Computed values

At the DFT (PBEsol) level, the (101) facet of Ba5In4Mg4 (space group C2/m) (4.7 Å film) shows an average DOS within approximately ±0.2 eV of the Fermi level of 1.027 states/eV per atom.

According to DFT (PBEsol), the (110) facet of D03 Fe3Ge (8.0 Å film) has a work function Φ of 4.75 eV.

At the DFT-LDA level, a carbon dopant on an oxygen site in O6Ru2Sr (space group P-31m) (5.56% C) (remark: doubtful: the cells may be in different spin or electronic states, so their differences needn't come from the stated change) shows a calculated highest occupied to lowest unoccupied eigenvalue gap of 0.000 eV.

According to DFT (PBEsol), Rb2In2As2O (space group C2/m) has an atomic volume of 27.1 Å3/atom.

According to DFT (PBEsol), a film, in (101) orientation, of samarium orthovanadate (SmVO4) (about 9 Å thick, with S for the outermost O) has a calculated E_gap of 0.00 eV.

At the r2SCAN meta-GGA level, a vanadium dopant on a gallium site in GaInO3 II (1 in 6) shows an a-axis length of 3.327 Å, a cell length c of 12.07 Å, an average nearest-neighbor distance at the 5-coordinate dopant site of 1.958 Å and a lattice volume change on a per-atom basis of 0.626 %.

According to DFT-LDA, the (010) facet of AuCsSe3 (space group C2/c) (13.1 Å film) has an electron affinity χ of 3.87 eV.

At the HSE06 hybrid DFT level, the (010) facet of AgCoF4 (space group Cmmm) (7.2 Å film) (remark: not the ground state) shows a maximum spin magnetic moment on a single atom of 3.266 μB.

At the HSE06 hybrid DFT level, the (010) surface of Ba3MoO6 (space group C2/m) (9.1 Å film) shows a nearest-neighbor distance averaged over all atoms of 2.108 Å, a film thickness t from the outermost nuclear positions of 8.568 Å and a separation of the closest pair of atoms of 1.776 Å.

At the PET-OMat-S (machine-learned potential) level, neutral antisite vanadium on the iron sublattice in FeMoV6 (space group Pm-3) (32-atom cell, from the pure elements) shows a defect formation energy of 0.68 eV.

According to HSE06 hybrid DFT, a neutral vacant fluorine site in CsF6Ni2 (space group I4_1/amd) (36-atom cell) has an electron spin polarization in an energy window around E_F of 99.98 % and a cell spin magnetic moment of 13 μB.

At the mBEEF level, the neutral tin self-interstitial in AgAuSn (space group F-43m) (24-atom cell) shows an average DOS within approximately ±0.4 eV of the Fermi level of 0.334 states/eV per atom.

At the r2SCAN meta-GGA level, an atomically thin sheet of MnO6Pd2 (space group P-31m) (1 layer) shows a net magnetic moment μ of 0.33 μB per atom.

According to r2SCAN meta-GGA, a selenium dopant on an arsenic site (next to 4 In) in As2Ga2In3Sb3 (space group C2) (1 in 6) has a ΔE_sub of 0.02 eV.

According to HISS, Ni2RhW (space group P4/mmm) has an atomic volume of 12.3 Å3/atom.

At the HSE06+D3 level, an atomically thin sheet of AtCaF (space group P4/nmm) (2 layers) shows an ionization potential of 6.31 eV.

At the HSE06 hybrid DFT level, CrGa5Ti6 (space group Immm) shows an average DOS within approximately ±0.4 eV of the Fermi level of 0.541 states/eV per atom.

At the HSE12 level, the (11-20) facet of CGaMo2 (space group R3m) (4.5 Å film) shows a calculated E_gap of 0.00 eV. As measured, bulk CGaMo2 (P63/mmc) has a band gap of 0 eV (a metal, no gap).

At the DFT (PBEsol) level, the (100) facet of Hg4MgSe5 (space group I-4m2) (4.3 Å film) shows a specific surface energy of 0.20 J/m2.

At the HISS level, a film, in (11-20) orientation, of In4NP3 (about 10 Å thick, with Sb for the outermost P) shows a calculated E_gap of 1.48 eV.

At the HSE06 hybrid DFT level, an yttrium dopant on a lanthanum site in monoclinic lanthanum orthotantalate (space group P2_1/c) (25% Y) shows an a-axis length of 7.689 Å, a cell length b of 5.506 Å, a cell length c of 7.720 Å, an average nearest-neighbor distance at the 8-coordinate dopant site of 2.478 Å and a lattice volume change on a per-atom basis of -1.851 %.

According to PET-OMAD-S (machine-learned potential), a neutral vacant zinc site (site 3 of 3) in NbZn5Zr4 (space group P4/mmm) (40-atom cell, from the pure elements) has a defect formation energy of 1.69 eV.

According to r2SCAN+D3(BJ)-ATM, the (100) facet of AlNO2Zn2 (space group Cmc2_1) (9.5 Å film) has a specific surface energy of 1.12 J/m2.

According to r2SCAN meta-GGA, a hafnium dopant on an iron site in B2 iron monoaluminide (1 in 16) (remark: doubtful) has an average DOS within approximately ±0.4 eV of the Fermi level of 0.510 states/eV per atom, an electron spin polarization in an energy window around E_F of -44.80 %, a cell spin magnetic moment of 21.01 μB and a maximum spin magnetic moment on a single atom of 2.574 μB.

According to DFT-LDA, AlCa2LaN (space group P4/mmm) has an average DOS within approximately ±0.4 eV of the Fermi level of 0.814 states/eV per atom.

According to EV93, an atomically thin sheet of Mo4S5Se5W (space group Cm) (2 layers) has a calculated E_gap of 1.22 eV.

At the DD-PBE0 level, Re substituting for Ga in zinc-blende GaP (space group F-43m) (1 in 16) shows a calculated maximum gap around the Fermi energy of 1.261 eV and a calculated highest occupied to lowest unoccupied eigenvalue gap of 1.261 eV. In the lab, undoped GaP (F-43m) shows a band gap of 2.26 eV (approximate).

At the HISS level, Cl2Se12Y21 (space group P1) (close pair) (remark: doubtful: it includes the strain energy of another functional's geometry) shows an energy change ΔE on forming the pair from isolated defects of 0.073 eV.

At the HSE06 hybrid DFT level, La5Y3Sb8 (space group R-3m) shows a calculated highest occupied to lowest unoccupied eigenvalue gap of 0.000 eV.

According to DFT-LDA, In3Se2 (space group Fdd2) (remark: doubtful: it includes the strain energy of another functional's geometry) has an E_f of -0.32 eV/atom.

According to DFT (PBEsol), a neutral vacant titanium site in Bi2RhTi4 (space group C2/c) (28-atom cell) (remark: doubtful: the average over energy may be far from the value at the Fermi level itself, and can even change the other way) has an average DOS within approximately ±0.4 eV of the Fermi level of 1.072 states/eV per atom.

At the r2SCAN meta-GGA level, the (110) facet of InIr2W (space group P4/mmm) (12.1 Å film) shows a nearest-neighbor distance averaged over all atoms of 2.685 Å, a film thickness t from the outermost nuclear positions of 11.32 Å and a separation of the closest pair of atoms of 2.550 Å.